DFT results

At the PBE+D3(BJ) level, an atomically thin sheet of MoZrTeO₈ in P3m1, trigonal (N = 2 layers) shows a calculated band gap Eg of 3.2 eV.
Experimentally, bulk Ta2O5 (phase not stated) has a band gap of 3.9 eV. At the PBE0@PBE level, the (010) surface of Ta2O5 in Cmmm (12.9 Å film) shows a calculated band gap Eg of 3.5 eV.
At the DFT (PBEsol) level, Ni₃Cu₃Se₅S in P3m1, trigonal shows a calculated band gap Eg of 0.0 eV.
Experimentally, bulk ZrN (Fm-3m) has a band gap of 0 eV (a metal, no gap). At the DFT (LDA) level, a ZrN(101̄0) slab in P6₃/mmc, hexagonal (8.3 Å thick) shows a calculated band gap Eg of 0.0 eV.
In the lab, bulk Bi2Te1.5S1.5 (alloy, R-3m) shows a band gap of 0.2 eV (ARPES at 10-80 K). At the hybrid DFT (HSE06) level, a sheet of Bi4S3Te3 in C2/m (1 layer) shows a calculated band gap Eg of 1.0 eV.
At the HSE06@PBE level, an AlBNP(112̄0) slab in P3m1, trigonal (6.3 Å thick) shows a calculated band gap Eg of 2.8 eV.
According to DFT (PBEsol), Zr2Ti3N5 in C2/m has a calculated band gap Eg of 0.0 eV.
When bulk InCuS2 (chalcopyrite, I-42d) is measured, the band gap is 1.5 eV (298 K). At the DFT (PBE) level, the (1 1 0) surface plane of roquesite (InCuS₂) (3.9 Å thick) shows a calculated band gap Eg of 1.4 eV.
Measurements on NbLiO3 (R3c) find an optical gap of 3.81 eV (optical absorption). At the PBE0@PBE level, ilmenite-type NbLiO₃ in R3̄, rhombohedral shows a calculated band gap Eg of 6.6 eV.
When SnSe2 (P-3m1) is measured, the band gap is 1.0 eV (n-type). At the hybrid DFT (HSE06) level, 1T-SnSe2 in P-3m1 shows a calculated band gap Eg of 0.9 eV.
As measured, bulk Cu (Fm-3m) has a band gap of 0 eV (a metal, no gap). According to LDA (VWN), a Cu(1 1 1) slab (12.4 Å thick) has a calculated band gap Eg of 0.0 eV.
When InP (P63mc) is measured, the band gap is 1.42 eV (nanostructure, 300 K, photoluminescence). According to HSE06@PBE, a wurtzite InP(101̄0) slab (10.9 Å thick) has a calculated band gap Eg of 1.5 eV.
According to PW91, a BaSbBr(0 1 0) slab in Fdd2, orthorhombic (7.7 Å thick) (remark: doubtful: the gap is so narrow that the bands may be crossed or inverted) has a calculated band gap Eg of 0.1 eV.
Experimentally, InAs0.5Sb0.5 (alloy, zinc blende, F-43m) has a band gap of 0.11 eV (film, 5 K, magneto-infrared transmission). According to DFT (PBEsol), CuPt-ordered InAs₀.₅Sb₀.₅ has a calculated band gap Eg of 0.0 eV.
Measurements on bulk CsI3 (Pnma) find a band gap of 1.79 eV (single crystal). At the hybrid DFT (HSE06) level, the (001) surface of CsI3 in Pnma (5.2 Å film) shows a calculated band gap Eg of 3.0 eV.
Measurements on AlAs (phase not stated) find a band gap of 2.23 eV (4 K, indirect). According to hybrid DFT (HSE06), wurtzite AlAs in P63mc has a calculated band gap Eg of 2.4 eV.
At the DFT (LDA) level, TiBr3Cl in C2 shows a calculated band gap Eg of 1.6 eV.
At the DFT (PBEsol) level, Tl₃AsSe₂S in Cm, monoclinic shows a calculated band gap Eg of 0.3 eV.
At the DFT (PBE) level, the (010) surface of FeCoB in Pbcm (10.1 Å film) shows a calculated band gap Eg of 0.0 eV.
At the PBE0 level, an atomically thin sheet of ReMoNbS₆ in Cm, monoclinic (N = 3 layers) shows a calculated band gap Eg of 1.8 eV.
At the DFT (PBEsol) level, a Mo₃TiN₂(0 1 0) slab in Imm2, orthorhombic (6.3 Å thick) shows a calculated band gap Eg of 0.0 eV.
Experiment gives bulk SiC (3C, F-43m) a band gap of 2.4 eV (300 K). According to hybrid DFT (HSE06), a β-SiC(1 1 0) slab (H-terminated 15.5 Å slab) has a calculated band gap Eg of 2.6 eV.
At the DFT (r2SCAN) level, W₃MoZr₂N₆ in Cm, monoclinic shows a calculated band gap Eg of 0.0 eV.
At the hybrid DFT (HSE06) level, SnBiSbTe4 in R3m shows a calculated band gap Eg of 0.5 eV.